First-principles data

GGA-PBEsol predicts that BeHgPbSe4 (Ama2) has a formation energy per atom of -0.25 eV atom⁻¹.
r2SCAN meta-GGA gives hexagonal VSe (#194) (-1.2% biaxial strain parallel to (10-10)) (remark: not the ground state) a calculated energy gap of 0.00 eV.
r2SCAN meta-GGA predicts that monoclinic CdSnZn2O4 (#10) has a cell volume per atom of 12.1 Å³/atom.
PET-MAD-S 1.6 (machine-learned potential) gives cubic LaHg2Zn (#225) a cell volume per atom of 23.5 Å³/atom.
GGA-PBEsol predicts that monoclinic Hf5Ir (#12) (remark: without LO-TO splitting) has a highest optical phonon frequency at Γ of 156 cm⁻¹.
optPBE-vdW gives tetragonal CSe2 (#136) (remark: doubtful) a hole eff. mass (directional harmonic avg.) of 1.925 m0.
r2SCAN+D3(BJ) predicts that tetragonal Ti2Cu3 (#129) ((001) plane strained biaxially by +3.6%, remaining dimensions unchanged) has a total magnetic moment per atom of 0.07 Bohr magnetons per atom.
rSCAN predicts that tetragonal Cr3C2 (#127) (+1.5% biaxial strain parallel to (110)) has a DOS near EF (about ±0.2 eV) of 0.916 states/eV per atom.
r2SCAN meta-GGA gives Tl2SbBi (P-4m2) a formation energy per atom of 0.13 eV atom⁻¹.
r2SCAN meta-GGA predicts that hexagonal ScCo2C (#180) (at 5 GPa) has a cell volume per atom of 11.0 Å³/atom.
CHGNet 0.3.0 (machine-learned potential) gives monoclinic ZrTi2PdNi3P4 (#6) (-1.5% biaxial strain parallel to (001)) a cell volume per atom of 14.2 Å³/atom.
r2SCAN+rVV10 gives trigonal Sn2SiSSe5 (#156) (lattice fixed to that of Sn2GeSSe5) a second-order elastic constant C33 of 26.28 GPa, a second-order elastic constant C44 of 9.77 GPa and a νH of 0.243.
vdW-DF2 gives cubic Mn4Co8ZnIn3 (#221) (+1% biaxial strain parallel to (110)) a DOS near EF (about ±0.4 eV) of 0.954 states/eV per atom, a degree of spin polarisation around EF of 32.08 % and a maximum site-projected spin moment of 3.032 Bohr magnetons.
r2SCAN meta-GGA predicts that MoNiAg2Al6 (Amm2) has a cell volume per atom of 14.9 Å³/atom.
DFT-LDA gives tetragonal SnGe4SeTe4 (#139) (remark: doubtful: it includes the strain energy of another functional's geometry) a formation energy per atom of -0.16 eV atom⁻¹.
TM predicts that Pt2Cu4Al (C2/m) has a DOS near EF (about ±0.2 eV) of 0.347 states/eV per atom.
MACE-MPA-0 (machine-learned potential) gives tetragonal Ti3AuIn2 (#123) a VRH shear modulus G of 46.31 GPa, a modulus of elasticity (Hill average) of 120.5 GPa, a second-order elastic constant C11 of 154.9 GPa, a second-order elastic constant C12 of 58.90 GPa, a second-order elastic constant C13 of 85.90 GPa and a second-order elastic constant C33 of 136.7 GPa.
r2SCAN meta-GGA predicts that tetragonal Mn2B (#140) (under uniaxial strain of +3% in the [100] direction, other dimensions fixed) has a DOS near EF (about ±0.2 eV) of 0.802 states/eV per atom, an elastic strain energy of 12.72 meV/atom and a tension-positive uniaxial stress of 15.69 GPa.
GGA-PBEsol gives BaPt4O8 (R-3m) a formation energy per atom of -0.79 eV atom⁻¹.
PET-MAD-S 1.6 (machine-learned potential) gives tetragonal AgTaF6 (#132) a cell volume per atom of 14.6 Å³/atom. As measured, it has a volume of 14.98 Å³/atom (diffraction).
r2SCAN meta-GGA predicts that CaMnPH (P63mc) (on the lattice of CaCdPH) has a maximum site-projected spin moment of 4.328 Bohr magnetons.
TASK gives HgMg3Se3Te (P3m1) an electron effective mass of 0.22 m0.
r2SCAN meta-GGA predicts that trigonal Nb3MoC2N2 (#156) has a reflectance at 589 nm of 47.00 %, a refractive index n (λ = 589 nm) of 4.143, a refractive index n (λ = 193 nm) of 2.212 and an extinction coefficient κ (λ = 193 nm) of 2.307.
PET-OMat-S (machine-learned potential) gives tetragonal Pd5Li2Sb (#139) a VRH shear modulus G of 33.01 GPa, a modulus of elasticity (Hill average) of 89.03 GPa, a second-order elastic constant C11 of 147.1 GPa, a second-order elastic constant C12 of 54.86 GPa, a second-order elastic constant C13 of 91.78 GPa and a second-order elastic constant C33 of 110.9 GPa.